rock salt InN (Fm$\bar{3}$m, cubic)
functional: AM05+SOC
near-Fermi-level density of states (DOS, window half-width ≈ 0.2 eV): 0.068 states/eV per atom

Mg$_7$ZnO$_8$ (Cmmm, orthorhombic), ε_[100] = -1.5%, uniaxial
functional: PET-OMAD-S+D3(BJ) (machine-learned potential)
strain energy E$_s$: 2.124 meV per atom
uniaxial normal stress (compression negative): -5.022 GPa

RuCoNi2Si8 (P4/mmm)
functional: PET-OMat-S (machine-learned potential)
average volume per atom: 13.7 Å³ per atom

Li$_2$AgBi (F$\bar{4}$3m, cubic)
functional: PBEsol
average volume per atom: 19.0 Å³ per atom
measured: volume 19.10 Å³/atom (diffraction)

InTe (C2/m, monoclinic)
functional: PBE+D3(BJ)
crystal density: 6.592 g/cm³
average nearest-neighbor distance: 2.880 Å
cell length a: 12.38 Å
cell length b: 4.455 Å
c-axis lattice parameter: 4.718 Å
cell angle beta (conventional cell): 110.1 degrees
measured: InTe (I4/mcm): density 6.29 g/cm³ (298 K)

Ge$_5$Si$_2$C (P3m1, trigonal)
functional: PBE
theoretical VBM–CBM gap: 0.00 eV

GaAlNAs (P3m1, trigonal), +2% isotropic strain within the (0001) plane
functional: PBE
near-Fermi-level density of states (DOS, window half-width ≈ 0.2 eV): 0.134 states/eV per atom
strain energy E$_s$: 6.891 meV per atom
⟨σ$_∥$⟩ (tension positive): 3.108 GPa

AuAgAl (R3m, rhombohedral)
functional: PBEsol
near-Fermi-level density of states (DOS, window half-width ≈ 0.2 eV): 0.275 states/eV per atom

HfZr$_2$TiN$_4$ (Pmm2, orthorhombic), +2% isotropic strain within the (001) plane
functional: r²SCAN
average volume per atom: 11.7 Å³ per atom

Fe$_2$CoAg (Pmmm, orthorhombic)
functional: PBEsol
heat of formation: 0.25 eV atom⁻¹

CdZnAl4O8 (F-43m)
functional: PBEsol
ε$_s$: 9.3

InGaS$_2$ (Pmn2$_1$, orthorhombic)
functional: PBEsol
ε$_s$: 16.8

LaBiGa2O6 (P4/mmm), at 9 GPa
functional: PBE
average volume per atom: 11.4 Å³ per atom

Li2VNbO6 (R3)
functional: PET-OMAD-S (machine-learned potential)
average volume per atom: 9.9 Å³ per atom

Ga$_4$AlP$_2$As$_3$ (R3m, rhombohedral)
functional: PBEsol
average volume per atom: 21.7 Å³ per atom

CsCl-type NiAl, +1.6% isotropic strain within the (111) plane
functional: EAM (force field)
strain energy E$_s$: 6.242 meV per atom
⟨σ$_∥$⟩ (tension positive): 5.345 GPa